{"formula": "Pt3Sn2Pb", "sg": "R32, #155", "xc": "r2SCAN+rVV10", "volume per atom [Å^3/atom]": 20.7}
{"formula": "Ta3In", "sg": "P4/mmm, #123", "case": "uniaxial [001] strain of +0.8%", "xc": "DFT-r2SCAN", "volume per atom [Å^3/atom]": 18.8}
{"formula": "Li3Tl", "sg": "Fm-3m, #225", "case": "under biaxial strain of +1% in the (111) plane", "expt.": "unstrained Li3Tl (Fm-3m): volume = 18.55 Å³/atom (diffraction)", "xc": "SCAN", "volume per atom [Å^3/atom]": 18.1}
{"formula": "AuPt", "sg": "Pmmn, #59", "xc": "DFT (LDA)", "volume per atom [Å^3/atom]": 15.6}